compound  space group  case  theory  remark  calculated smallest direct gap [eV]  experimental value
ordered CdS0.2Se0.2Te0.6 (010) surface  Cm, monoclinic  d_slab = 8.9 Å  TM  -  1.623  -
LiO2  Pbca  -  HSE06  -  1.927  -
CaSn2Te3 (010) surface  Immm, orthorhombic  d_slab = 9.4 Å  HSE06  -  1.194  -
ordered CdSe0.5Te0.5  I-42d, tetragonal  -  TASK  -  1.850  -
InGeBr3  R-3  (10-11) surface, 12.2 Å film  HSEsol  -  2.560  -
BiCaIO2 (100) surface  I4mm, tetragonal  d_slab = 6.0 Å  HISS+SOC  -  1.359  -
CdS  R3m  -  HSEsol  -  1.993  CdS (P63mc): band gap 2.4 eV (bulk)
Ag2Se2SnTe  Cmc21, orthorhombic  -  HSE06  -  0.813  -
AsBaFMg (100) surface  P4/nmm, tetragonal  d_slab = 13.1 Å  HSE06  -  2.063  -
In2Ga2P3As  -  (11-20) film, about 10 Å thick (on the ordered crystal's own axes), with N for the outermost As  HSE06  -  1.895  -
ordered NiSe1.5S0.5  C2/m, monoclinic  nanosheet, 1-layer  r2SCAN+D3(BJ)  doubtful: the gap is so narrow that the bands may be crossed or inverted  0.272  -
LiLuTe2 (11-20) surface  R-3m, rhombohedral  d_slab = 10.5 Å  HISS+SOC  -  1.850  -
MoN2Zn (11-20) surface  P63mc, hexagonal  d_slab = 7.2 Å  HSE06  -  0.758  -
MgZrO3  R-3  (11-20) surface, 8.0 Å film  HISS  -  5.943  -
ordered Cd0.5Zn0.5O (010) surface  Cmc21, orthorhombic  d_slab = 19.0 Å  BEEF-vdW  doubtful: the gap is so narrow that the bands may be crossed or inverted  0.036  -
SSeW  Pmma, orthorhombic  nanosheet, 1-layer  r²SCAN  -  1.777  SSeW (alloy, P63/mmc): optical gap 1.77 eV (1 layer, micro-photoluminescence peak)
PbSnSe2  R-3m  -  HISS  -  0.301  -
NaHF2 (sodium bifluoride)  Pnnm, orthorhombic  (001) facet, d_slab = 8.6 Å  BLYP  -  6.557  -
AgF2Na (010) surface  R-3m, rhombohedral  d_slab = 9.8 Å  PBEsol  -  2.072  -
BiCuSeTe  R-3m, rhombohedral  nanosheet, 1-layer  LDA (VWN)  -  0.256  -
AcO6ScTe (11-20) surface  P312, trigonal  d_slab = 8.0 Å  HSE06  -  3.950  -
SnGe  P63mc  (10-10) surface, 15.0 Å film, hydrogen-capped  HSE12s  -  0.827  -
ordered Ga0.2Al0.8As0.2Sb0.8  Imm2, orthorhombic  -  PBEsol  -  0.575  -
Cl2Rb (100) surface  I4/mmm, tetragonal  d_slab = 6.7 Å  HSE06  -  3.096  -
ordered PbSe0.8Te0.2 (100) surface  I4/mmm, tetragonal  d_slab = 8.7 Å  HSE06  -  1.495  -
Ga3Al2PAs4  Cm  (010) surface, 8.0 Å film  r²SCAN  -  1.479  -
Ag2GeHgS3Se (010) surface  Cm, monoclinic  d_slab = 11.9 Å  HISS+SOC  -  2.250  -
AuBiSr (110) surface  F-43m, cubic  d_slab = 5.0 Å  HSE06  -  0.421  -
Cu2Se3Si  Cmc21, orthorhombic  -  vdW-DF3-opt1  -  0.579  -
K2NaNbO4 (100) surface  I-4, tetragonal  d_slab = 14.3 Å  HSE12s  -  4.873  -
AgBa2LiP2 (11-20) surface  P-6m2, hexagonal  d_slab = 4.4 Å  HSE06  -  1.127  -
AsBi3Se3 (010) surface  P21/m, monoclinic  d_slab = 10.5 Å  HSE06  -  0.620  -